DFT results

K2RbAs7 [P1, #1] by r2SCAN+rVV10 => formation enthalpy -0.43 eV per atom
Heusler AlNbCo2 by r2SCAN+rVV10 => formation enthalpy -0.45 eV per atom
TaAc2LiO6 [I4/m, #87] by r2SCAN meta-GGA => formation enthalpy -3.38 eV per atom
Zn7Cu4Ru3Sc4 [P4/mmm, #123] by r2SCAN meta-GGA => formation enthalpy -0.28 eV per atom
FeCoSr4N4 [Cm, #8] by r2SCAN meta-GGA => formation enthalpy -0.69 eV per atom
GaRhTi6 [Pm-3, #200] by GGA-PBE => formation enthalpy -0.36 eV per atom
Rh9Y4Si5 [R-3m, #166] by r2SCAN meta-GGA => formation enthalpy -1.08 eV per atom
Hg2TeO3 [Pma2, #28] by r2SCAN+D4 => formation enthalpy -0.69 eV per atom
CuUPO [P4/nmm, #129] by r2SCAN+rVV10 => formation enthalpy -1.87 eV per atom
2H-FeCuO2 by r2SCAN+U => formation enthalpy -1.26 eV per atom; vs expt.: FeCuO2 (R-3m): formation enthalpy = -127.3 kcal/mol, or -1.38 eV/atom (single crystal, 298 K)
InMg2AcSe5 [Cmc2_1, #36] by r2SCAN+rVV10 => formation enthalpy -1.49 eV per atom
RhLa2 [Pnma, #62] by GGA-PBE => formation enthalpy -0.54 eV per atom
AgFeOBr2 [P21/m] by r2SCAN+U+rVV10 => formation enthalpy -0.87 eV per atom
CdBa2H6 [Fm-3m, #225] by r2SCAN meta-GGA => formation enthalpy -0.39 eV per atom
BiI3 [P-3m1, #164] by GGA-PBE => formation enthalpy -0.20 eV per atom; vs expt.: BiI3 (trigonal, D0_5 type, R-3): formation enthalpy = -150.6 kJ/mol (298.15 K)
AuCsS3 [C2/c, #15] by r2SCAN+rVV10 => formation enthalpy -0.58 eV per atom
CoAs2O6 [P-31m, #162] by r2SCAN+U => formation enthalpy -1.44 eV per atom
FeNa4O3 [Cc, #9] by r2SCAN meta-GGA => formation enthalpy -1.42 eV per atom; vs expt.: formation enthalpy = -1206 kJ/mol, or -1.562 eV/atom (298 K, acid solution calorimetry)
AlTlTe2 [I-4m2, #119] by r2SCAN meta-GGA => formation enthalpy -0.49 eV per atom
CuO [C2/c] by r2SCAN meta-GGA => formation enthalpy -0.67 eV per atom; vs expt.: CuO (monoclinic, C2/c): formation enthalpy = -155 kJ/mol (298 K)
OsScBa2O6 [R-3m, #166] by r2SCAN meta-GGA => formation enthalpy -2.75 eV per atom
TiCaF5 [C2/c, #15] by r2SCAN+U => formation enthalpy -3.93 eV per atom
Mo4Al17S32 [P-4m2, #115] by r2SCAN meta-GGA => formation enthalpy -1.20 eV per atom
SrBaTeF2 [P4/nmm, #129] by r2SCAN+rVV10 => formation enthalpy -3.38 eV per atom